DFT results

Task: estimate the SevenNet-0 (machine-learned potential) result for Pd3Ni3GeSi2 in P-6 (remark: without LO-TO splitting).
Answer: highest phonon wavenumber at q = 0 (without LO–TO splitting) 325 cm⁻¹

Q: What does r²SCAN give for AuCaGe in P-6m2, no. 187 (remark: without LO-TO splitting)?
A: The highest phonon wavenumber at q = 0 (without LO–TO splitting) is 195 cm⁻¹.

Q: What does OFR2 give for Ru2Si2Zr in I4/mmm, no. 139 (at the lattice parameters of ZrNi2Si2)?
A: The average DOS within approximately ±0.2 eV of the Fermi level is 0.640 states/eV per atom.

Q: What does r²SCAN give for SnTi2 in P63/mmc, no. 194 ((0001)-plane biaxial strain: +3%, cell clamped out of plane)?
A: The average nearest-neighbor distance ⟨d_NN⟩ is 2.811 Å, the shortest Ti nearest-neighbour distance is 2.811 Å and the maximum first-shell Ti–neighbour separation r_max is 3.144 Å.

Task: estimate the PBEsol result for Hg2MgSeTe3Zn in Pmm2, no. 25.
Answer: lowest q = 0 optical phonon frequency ν_opt (minus sign if imaginary) 22.91 cm⁻¹

Q: What does HISS give for CuLaS2 in P3m1, no. 156?
A: The theoretical band gap is 3.13 eV.

Q: What does HSE06 give for hexagonal CdTe (+4.5% shear deformation between [11-20] and [1-100])?
A: The theoretical band gap is 1.44 eV.
In the lab, CdTe (P63mc) shows a band gap of 1.47 eV (film, UV-Vis absorption).

Task: estimate the PET-MAD-S 1.6 (machine-learned potential) result for BaAu2Te2 in P-3m1 (remark: doubtful: it includes the strain energy of another functional's geometry).
Answer: ΔH_f -0.80 eV atom⁻¹